Calculated properties

| crystal | symmetry | system | method | remark | result | experiment |
|---|---|---|---|---|---|---|
| CsCl-type LaAg | - | - | DFT-r2SCAN | - | ΔH_f -0.26 eV atom⁻¹ | - |
| AgAlCr4Se8 | F-43m, no. 216 | - | DFT-HSE06 | - | calculated energy gap 1.35 eV | - |
| RbTiWO5F | Ima2 | (011) surface | DFT-r2SCAN | perhaps lowered by a distortion | surface energy per unit area 0.85 J m⁻² | - |
| SrCa(CO3)2 | Pmc21, no. 26 | - | r2SCAN+rVV10 | - | ρ_calc 3.39 g/cc; E_hull (compound itself excluded from the hull) 5 meV per atom; cohesive energy E_c 6.16 eV atom⁻¹ | - |
| matlockite (PbClF) | P4/nmm | - | a fit to the RPA's screening (on r2SCAN's bands) | - | screening wavenumber 1.29 Å⁻¹ | - |
| Ba2W2N5 | C2/m | (001) surface | HSE06, as a correction to r2SCAN+rVV10 | - | HSE06 ionization potential 1.74 eV; E_vac − E_CBM (HSE06, most stable face) 1.08 eV | - |
| K3SmSb2O6 | P-3m1, no. 164 | - | DFT-HSE06 | 4f levels left out | calculated minimum vertical gap between the valence and conduction bands 4.32 eV; calculated fundamental gap including spin–orbit effects 3.88 eV | - |
| Mg3ZnS4 | P3m1, no. 156 | - | G0W0 with spin-orbit coupling | - | calculated energy gap 4.51 eV | - |
| Sr2Cu3Ge5 | Ibam, no. 72 | - | DFT-r2SCAN | - | average volume per atom 19.0 Å^3/atom | - |
| MgSn(BO3)2 | R-3, no. 148 | - | HSE06's gap, shifted by Allen-Heine-Cardona theory (r2SCAN) and a learned potential's expansion (of a structure that only it relaxed) | - | band gap energy E_g at T = 300 K (phonons calculated with r2SCAN) 4.95 eV | - |
| Ti6O2N | P-31m, no. 162 | - | DFT-r2SCAN | - | magnetization M 0.00 μ_B/atom | - |
| aragonite CaCO3 | - | - | DFT-r2SCAN | - | bulk elastic modulus 77 GPa | bulk modulus = 66.5 GPa (high-pressure X-ray diffraction) |
| Sr2Ni5Zn12 | R-3m | compare: elements | DFT-PBEsol | - | V_PBEsol 14.95 Å^3/atom; E_form at the PBEsol level -0.220 eV atom⁻¹ | - |
| Ba2ZnTeO6 | C2/m | - | r2SCAN+rVV10 | - | ρ_calc 6.71 g/cc; E_hull (compound itself excluded from the hull) 8 meV per atom; cohesive energy E_c 4.86 eV atom⁻¹ | - |
| Ag2CdSiS4 | Pmn21 | - | r2SCAN+rVV10 | - | ΔH_f -0.56 eV atom⁻¹ | - |
| LaRh3 | R-3m, no. 166 | (0001) face | the study of a molecule's splitting in DFT (r2SCAN, on a path from the gas that only a learned potential relaxed) | on (0001) | r²SCAN barrier height E_b for dissociative chemisorption of gaseous H2 0 eV | - |